First-principles data

rVV10 predicts that tetragonal LaCuOSe (lanthanum copper oxyselenide) (space group P4/nmm) has a formation energy of -2.1 eV/atom.

BEEF-vdW predicts that CTGS (CTGS) has a volume per atom of 13 Å3/atom. In experiments on it, the volume is 12.35 Å³/atom (diffraction).

r2SCAN0 predicts that beta-magnesium molybdate has a calculated energy band gap of 6.5 eV. Experimentally, MgMoO4 (C2/m) has an optical gap of 4.97 eV (the energy at which the edge's Urbach tails converge, from 100 to 500 K, by optical absorption, on a single crystal).

B3LYP gives monoclinic Li₂In₂SiSe₆ (space group Cc) a calculated energy band gap of 2.7 eV. Measurements on Li2In2SiSe6 (Cc) find a band gap of 2.54 eV (powder).

revPBE gives Ni31Si12 (space group P321) a shear modulus of a randomly oriented polycrystal of 64.5 GPa, a tensile modulus (isotropic) of 174 GPa, a ν_iso of 0.347, an elastic tensor component C11 of 286 GPa, an elastic tensor component C12 of 154 GPa and an elastic tensor component C13 of 135 GPa. In the lab, Ni31Si12 (P321) shows a Young's modulus of 177 GPa (average in polycrystalline thin film).

BLYP gives Ca3Fe2Si3O12 (space group Ia-3d) a m_spin(Fe) of 3.84 Bohr magnetons.

optB88-vdW predicts that α-zirconium monosilicide (space group Pnma) has a volume per atom of 18 Å3/atom. As measured, ZrSi (Pnma) has a volume of 17.41 Å³/atom (diffraction).

optB88-vdW gives cubic Ni₂NbSn (space group Fm3̄m) a v_L of 4.88 km s⁻¹, a S-wave velocity V_S of 1.93 km s⁻¹ and a Debye temperature (Θ_D) of 252 K. As measured, it has a Debye temperature of 206 K (Heusler).

r2SCAN+D3 predicts that YbPO4 (space group I41/amd) has a formation energy of -3.1 eV/atom. When it is measured, the formation enthalpy is -1937 kJ/mol (powder, 298 K, oxide-melt drop solution calorimetry).

vdW-DF-cx predicts that garnet-type Co₃Al₂Si₃O₁₂ has a shear modulus of a randomly oriented polycrystal of 87.5 GPa, a tensile modulus (isotropic) of 226 GPa, a ν_iso of 0.289, an elastic tensor component C11 of 300 GPa, an elastic tensor component C12 of 118 GPa and an elastic tensor component C13 of 118 GPa.

PBE+U predicts that jamesonite Pb₄FeSb₆S₁₄ (remark: it relaxed far from the starting structure) has a calculated energy band gap of 1.2 eV.

PET-OMAD, harmonic, on a structure that the potential relaxed and DFT didn't gives trigonal PtSe₂ (platinum diselenide) (space group P3̄m1) (remark: without LO-TO splitting) a highest-frequency Γ mode without LO–TO splitting of 215 cm^-1.

optB86b-vdW gives EuTiO3 (space group Pm-3m) a m_spin(Eu) of 6.61 Bohr magnetons.

PBE gives tetragonal silver gallium sulfide a K_0 of 61 GPa. When AgGaS2 (I-42d) is measured, the bulk modulus is 72.2 GPa (average of published measurements).

revPBE gives tetragonal titanium beryllide an elastic tensor component C33 of 282 GPa, an elastic tensor component C44 of 123 GPa and an elastic tensor component C66 of 112 GPa.

AM05 predicts that 9R-BaRuO3 (space group R-3m) has a volume per atom of 14 Å3/atom. As measured, BaRuO3 (R-3m) has a volume of 13.78 Å³/atom (diffraction).

HSE06 gives monoclinic BiVO₂(SeO₃)₂ (space group P2₁/c) (remark: it relaxed far from the starting structure) a cell length a of 6.998 Å, a lattice parameter b of 7.189 Å, a unit cell dimension c of 27.727 Å and a lattice parameter β of 88.71 degrees.

optB88-vdW gives Rh2TiSn (space group I4/mmm) a formation energy of -0.7 eV/atom.

PBE gives rock-salt MgS (space group Fm-3m) a calculated energy band gap of 2.8 eV.

HSEsol gives hexagonal BaSn₅ (space group P6/mmm) a formation energy of -0.3 eV/atom.

PBEsol predicts that rock-salt zirconium nitride (space group Fm3̄m) has an elastic tensor component C33 of 586 GPa, an elastic tensor component C44 of 122 GPa and an elastic tensor component C66 of 122 GPa. Experiment gives ZrN (Fm-3m) a C44 of 138 GPa (rock salt).

B3LYP predicts that inverse spinel magnesium indium sulfide (space group Imma) has a shear modulus of a randomly oriented polycrystal of 29.0 GPa, a tensile modulus (isotropic) of 76.1 GPa and a ν_iso of 0.312.

r2SCAN+D4 gives Cr3Si (space group Pm-3n) a shear modulus of a randomly oriented polycrystal of 166 GPa, a tensile modulus (isotropic) of 372 GPa, a ν_iso of 0.116, an elastic tensor component C11 of 411 GPa, an elastic tensor component C12 of 36.6 GPa and an elastic tensor component C13 of 36.6 GPa. Experimentally, it has a shear modulus of 137 GPa, a Young's modulus of 351 GPa, a Poisson's ratio of 0.286, a C11 of 415.5 GPa (single crystal, ultrasonic wave speeds) and a C12 of 98.7 GPa.

r2SCANh predicts that monoclinic MoF₅ (molybdenum pentafluoride) (space group C2/m) has a cell length a of 9.606 Å, a lattice parameter b of 14.257 Å, a unit cell dimension c of 5.177 Å and a lattice parameter β of 96.08 degrees. In the lab, it shows a = 9.472, b = 14.12, c = 5.086 Å (single crystal, 100 K, single-crystal XRD, on the paper's own axes).